InGa2Al2Sb5 (space group R3m) (-2% biaxial strain in the (0001) plane) was studied in PBE, where its theoretical band-gap energy equals 0.0 eV.
Within PBE+D3, trigonal Ga2InLuO6 (space group No. 164) (-2% (0001) biaxial strain) is found to have a volume per atom of 12 Å³/atom.
Cd5S2SeTe2 (space group R3m) (-1.5% uniaxial strain along [0001]) was studied in r2SCAN, where its volume per atom equals 30 Å³/atom.
Within PBEsol, CoSb2 (space group Pnnm) (-1% uniaxial strain along [010]) is found to have a volume per atom of 19 Å³/atom.
cubic Co3GaN (space group No. 221) (same cell size and shape as Cr3GaN) was studied in LAK (remark: doubtful: the run may have ended in a false, metastable or unconverged electronic or spin state), where its N(E) within ~0.2 eV of E_F equals 1.064 states/eV per atom, its spin polarization near the Fermi level equals -59.00 % and its maximum local spin moment equals 1.557 μB.
Within CHGNet 0.3.0 (machine-learned potential), HfSiO4 (space group P-3m1) is found to have a volume per atom of 23 Å³/atom. As measured, HfSiO4 (I41/amd) has a volume of 10.73 Å³/atom (diffraction).
Within PBEsol, PdAuPb4 (space group I422) (+2.4% biaxial strain in the (001) plane) is found to have a N(E) within ~0.2 eV of E_F of 0.462 states/eV per atom.
Within PET-MAD-S 1.6 (machine-learned potential), WC-type NNb (+1% (0001) biaxial strain) is found to have a volume per atom of 11 Å³/atom. As measured, unstrained NNb (P-6m2) has a volume of 10.44 Å³/atom (diffraction).
Within PET-OMAD-S (machine-learned potential), tetragonal In2Se4Zn (space group No. 82) (+2% (001) biaxial strain) is found to have an energy difference ΔE with respect to the unstrained lattice of 2.935 meV per atom and a half-trace of the in-plane stress tensor (compression negative) of 0.867 GPa.
Within LDA, Cd2HgF6 (space group Immm) is found to have a formation energy from the elements of -2.1 eV atom⁻¹.
LaBiAl2O6 (space group R32) (+0.75% biaxial strain in the (0001) plane) was studied in PBE, where its direction-averaged hole mass m_h (harmonic mean) equals 1.787 m_0, its energy difference ΔE with respect to the unstrained lattice equals 1.407 meV per atom and its half-trace of the in-plane stress tensor (compression negative) equals 3.013 GPa.
Within HSEsol, cubic MnTe (space group No. 225) (remark: not the ground state) is found to have a maximum local spin moment of 4.454 μB. Measurements on MnTe (NiAs type, P63/mmc) find an ordered moment of 5 μB (for Mn).
monoclinic Hg3K2S8Si2 (space group No. 5) was studied in PET-OMat-S (machine-learned potential), where its volume per atom equals 27 Å³/atom.
beta′-ZnAg (space group Pm-3m) was studied in PBEsol, where its N(E) within ~0.2 eV of E_F equals 0.249 states/eV per atom and its average electron speed at the Fermi level equals 14.09 10⁵ m/s.
orthorhombic K2NbO6Ta (space group No. 25) was studied in MACE-MPA-0 (machine-learned potential), where its formation energy from the elements equals -2.7 eV atom⁻¹.
cubic ordered Ba0.5Sr0.5Ge3 (space group No. 225) was studied in PBE, where its formation energy from the elements equals -0.1 eV atom⁻¹.
tetragonal PdSe (space group No. 84) ((001) in-plane biaxial strain of +3%, no out-of-plane cell relaxation) was studied in PBE (remark: doubtful), where its N(E) within ~0.4 eV of E_F equals 0.300 states/eV per atom.
Within PBEsol, Ru5Co (space group P-6m2) (remark: doubtful) is found to have a magnetization M of 0.2 μB/atom.
ScGaAl2N4 (space group Pm) was studied in MACE-MPA-0 (machine-learned potential), where its G_VRH equals 76.53 GPa and its VRH-averaged elastic modulus E equals 197.8 GPa.
Within PBEsol, an isolated sheet of MnPTe3 is found to have a N(E) within ~0.2 eV of E_F of 0.736 states/eV per atom, a spin polarization near the Fermi level of -48.35 % and a maximum local spin moment of 1.839 μB.
Within TPSS, L21 CoCu2Sn is found to have a magnetization M of 0.3 μB/atom.
Within PET-OMat-S (machine-learned potential), cubic MoP (space group No. 216) is found to have a volume per atom of 20 Å³/atom. Experiment gives MoP (P-6m2) a volume of 14.35 Å³/atom (diffraction).
Within PBE+D3(BJ), monoclinic ordered TiS1.75Te0.25 (space group No. 6) is found to have a volume per atom of 19 Å³/atom.
LuAlO3 (space group Cm) was studied in r2SCAN, where its first-shell ⟨d⟩ at the Lu site equals 2.192 Å.